Cr2Ru3Sn (space group P4/mmm) by WC (remark: doubtful) => cell volume per atom 13.9 Å^3/atom
cubic TiVCo4 (space group #216) by MACE-MPA-0 (machine-learned potential) => cell volume per atom 12.2 Å^3/atom
hexagonal ScCo2C (space group #180) by GGA-PBEsol => cell volume per atom 11.1 Å^3/atom
rhombohedral Co4PtMn3 (space group #160) by MACE-MPA-0 (machine-learned potential) => cell volume per atom 12.2 Å^3/atom
Fe5Pt6Pd (space group Cmmm), spins alternating (100) planes by GGA-PBEsol => cell volume per atom 13.6 Å^3/atom
Ti3Sn (space group Pm-3m), -0.8% biaxial strain in the (001) plane by r²SCAN => cell volume per atom 17.8 Å^3/atom
shandite-type Co3Sn2S2, -0.5% (10-10) biaxial strain by PET-OMat-S (machine-learned potential) => cell volume per atom 15.7 Å^3/atom; vs measured: unstrained Co3Sn2S2 (R-3m): volume = 15.54 Å³/atom (diffraction)
rhombohedral OsBi6O12 (space group #148) by GGA-PBEsol => cell volume per atom 14.8 Å^3/atom
orthorhombic HfZrNi8As4 (space group #65), +1% (100) biaxial strain by GGA-PBEsol => cell volume per atom 13.1 Å^3/atom
UCoP2 (space group P4/nmm), +1% uniaxial strain along [001] by PET-OMat-S (machine-learned potential) => cell volume per atom 15.7 Å^3/atom
tetragonal Na2TlNbO4 (space group #121), +2% (110) biaxial strain by DFT-LDA => cell volume per atom 15.8 Å^3/atom
anticotunnite Mg2Si, P = 4 GPa by MACE-MPA-0 (machine-learned potential) => cell volume per atom 18.3 Å^3/atom; vs measured: Mg2Si (Fm-3m) at ambient pressure: volume = 21.34 Å³/atom (diffraction)